With r²SCAN, we obtain for Ca3BiO6 [R-3] a largest atom-resolved magnetic moment of 0.17 μ_B, a μ_0M_s of 0.08 T, a magnitude of the spin polarisation P at the Fermi energy of 100 % and an energy change from FM to the most stable non-FM ordering of 11 meV per magnetic atom. Calculations on crichtonite-type BaMn$_3$Ti$_{18}$O$_{38}$ with r2SCAN+U with the gap of HSE06, with independent particles yield an imaginary part of the film's refractive index at 365 nm of 0.17 and a film n at 365 nm of 2.62. Calculations on MgMnTe$_2$ [P-4m2, #115] with HSE06 yield a computed direct gap E$_g$^dir of 3.25 eV and a bandgap calculated with spin–orbit coupling (SOC) of 3.07 eV. Calculations on nickel pyrovanadate [P2$_1$/c, #14] with r2SCAN+U with the gap of HSE06, with independent particles yield an imaginary part of the film's refractive index at 248 nm of 0.90 and a film n at 248 nm of 2.84. Calculations on LuRe$_2$ [P6$_3$/mmc, #194] with r2SCAN, for the best-conducting or the mean polarisation (remark: above a zero of ε1 at 1.00 eV that is too damped to count) yield an energy of the lowest-lying plasmon mode for the most conducting or the mean polarization of 19.04 eV. With phonons alone in r2SCAN, at 300 K, we obtain for Hf$_4$AlC$_2$ [Cmcm, #63] an electronic mean free path ℓ at room temperature calculated with r²SCAN of 5.8 nm. With Boltzmann equation in r2SCAN, we obtain for Na$_4$GaAl$_2$Si$_3$O$_{12}$Cl [Cc, #9] a wave-like tunneling fraction of the lattice thermal conductivity at room temperature from the Boltzmann transport equation with r2SCAN of 12.72 % and a mean fractional phonon linewidth ⟨Γ/ω⟩ at room temperature from r²SCAN of 2.4 %. Calculations on Nd$_6$NpO$_{12}$ [R-3, #148] with HSE06 (remark: 4f levels left out) yield a computed energy band gap of 3.69 eV. With AMSET without the carriers' screening of phonons (r2SCAN's bands fitted to HSE06's, with spin-orbit coupling), we obtain for silicon disulfide [P2$_1$/c, #14] a μ$_p$ from AMSET at 600 K and 10¹⁹ holes/cm³ of 2 cm²/(V s). With r²SCAN, we obtain for BaMg$_4$Ag (101) [Pmma, #51] a specific surface energy of 0.66 J m⁻². Calculations on the (101) surface of Gd5Te7 [C2/m] with r²SCAN yield a specific surface energy of 0.43 J m⁻². Calculations on scandium monoselenide (10-11) [P6$_3$/mmc, #194] with r²SCAN yield a specific surface energy of 1.00 J m⁻². Calculations on Cu$_2$Ge [Pnma, #62] with r²SCAN yield a density ρ of 8.36 g/cm^3, an energy relative to the most stable decomposition products of 117 meV/atom, an atomization energy per atom of 3.77 eV atom⁻¹ and a Fermi-level density of states of 0.29 per eV per atom. Calculations on vacancy-ordered double perovskite cesium hexachlorotitanate with r2SCAN+rVV10 yield an incompressibility of 16 GPa. Calculations on Fe4CoAl5 [P4/mmm] with r²SCAN yield a density ρ of 5.55 g/cm^3, an energy relative to the most stable decomposition products of 17 meV/atom, an atomization energy per atom of 4.42 eV atom⁻¹ and a Fermi-level density of states of 0.26 per eV per atom. With Boltzmann equation in r2SCAN, we obtain for strontium samarium oxide [Fd-3m, #227] a wave-like tunneling fraction of the lattice thermal conductivity at 600 K from the Boltzmann transport equation with r2SCAN of 8.46 %, a lattice thermal conductivity anisotropy ratio κ$_{max}$/κ$_{min}$ at 600 K (BTE, r2SCAN) of 1.00, a κ$_{lat}$ along the lowest-conductivity axis (T = 600 K, BTE, r²SCAN) of 5.58 W/(m K), a r2SCAN BTE mode-averaged phonon linewidth normalized by frequency at 600 K of 4.66 % and a mean phonon thermal conductivity at 600 K calculated with the r2SCAN functional of 5.58 W/(m K). Calculations on Sc2SeS2 [Immm] with r2SCAN's bands fitted to HSE06's (with spin-orbit coupling) yield a SOC-included HSE06 gap of the input bands of 2.09 eV. Calculations on NiAs$_2$O$_6$ [P-31m, #162] with Boltzmann equation in r2SCAN+U (remark: without scattering by spins) yield a ratio of maximum to minimum directional lattice thermal conductivity at room temperature from the Boltzmann transport equation with r2SCAN+U of 1.73, a κ$_{lat}$ along the lowest-conductivity axis (T = 300 K, BTE, r²SCAN+U) of 15.09 W/(m K), an orientation-averaged phonon thermal conductivity at room temperature from r²SCAN+U Boltzmann transport calculations of 22.41 W/(m K) and a κ$_l$,avg at room temperature and grain size d = 20 nm from r²SCAN+U of 7.11 W/(m K). Calculations on the (0001) surface of Hf5Ge3N [P63/mcm] with r²SCAN yield a specific surface energy of 2.02 J m⁻². Calculations on LiZn$_3$Ga [P2$_1$/m, #11] with r²SCAN yield an incompressibility of 51 GPa. Calculations on CaZn$_2$O$_3$ [Cmc2$_1$, #36] with r²SCAN yield an a-axis lattice thermal conductivity at room temperature (r2SCAN, phonon BTE) of 7.25 W/(m K), a lattice contribution to the thermal conductivity along b at room temperature (Boltzmann transport, r2SCAN meta-GGA) of 8.62 W/(m K), a κ$_L$ along c at room temperature (r2SCAN-BTE) of 10.70 W/(m K), a thermal-conductivity-weighted median phonon mean free path at room temperature from r2SCAN BTE calculations of 16.4 nm, an average lattice thermal conductivity κ$_L$ at room temperature without isotope scattering (Boltzmann transport equation, r2SCAN) of 9.07 W/(m K) and a 4-phonon to total scattering rate ratio for heat-carrying modes (phonon BTE, r2SCAN, 300 K) of 11.9 %. With rev-vdW-DF2, we obtain for NbMoS4 [R3m] a volume of 18.4 Å3/atom. With HSE06, we obtain for GdNpTe4 [P4mm] a computed energy band gap of 0.00 eV. With HSE06, we obtain for HgAu$_2$SiTeSe$_3$ [Cm, #8] a computed energy band gap of 0.53 eV. With r2SCAN with the gap of G0W0@r2SCAN, with independent particles, we obtain for SrLaAl$_3$O$_7$ [Cmm2, #35] (gap: G0W0) a highest principal refractive index n$_{max}$ (λ → ∞) of 1.69 and an effective single-oscillator energy of 12.8 eV. With r2SCAN+rVV10, we obtain for Sr$_{14}$Nb$_6$O$_{29}$ (001) [P1, #1] (remark: may be polar) a specific surface energy of 1.11 J m⁻². Calculations on ZrMoN [P4/nmm] with r²SCAN yield a minimum over directions of the r2SCAN phonon-limited resistivity ρ at room temperature of 18.36 μΩ·cm, a r2SCAN electrical resistivity anisotropy ratio (max/min) of 1.15, a Ziman resistivity ρ$_e$-ph at T = 77 K (r²SCAN) of 1.71 μΩ·cm, a temperature coefficient of resistivity (TCR) due to electron-phonon scattering at room temperature, calculated with r2SCAN of 0.423 % per K, a r2SCAN Drude scattering time τ at room temperature of 10.1 fs and a ħω_p (r²SCAN) of 5.01 eV. Calculations on rhombohedral lanthanum aluminate [R-3c, #167] with HSE06, of the electrons alone, at long wavelengths yield an index of refraction of 2.041 and a Δn of 0.017. As measured, it has a refractive index of 2 (single crystal, at 611 nm). With r2SCANh, we obtain for ordered Ba$_{0.2}$Sr$_{0.8}$O [R-3m, #166] a computed direct gap E$_g$^dir of 4.05 eV, a bandgap calculated with spin–orbit coupling (SOC) of 4.00 eV, a density ρ of 5.28 g/cm^3 and an energy relative to the most stable decomposition products of 15 meV/atom. With r²SCAN, we obtain for Na$_9$ScMo$_6$O$_{24}$ [R-3, #148] a volume of 15.4 Å3/atom. When it is measured, the volume is 15.60 Å³/atom (295 K, diffraction). Calculations on Li$_4$Mn$_3$V$_3$W$_2$O$_{16}$ [Cm, #8] with r2SCAN+U (remark: the magnetic order is undecided) yield a net magnetization of 0.00 μ_B/atom. With r²SCAN, we obtain for NaScTe$_2$ (10-17) [R-3m, #166] a specific surface energy of 0.35 J m⁻².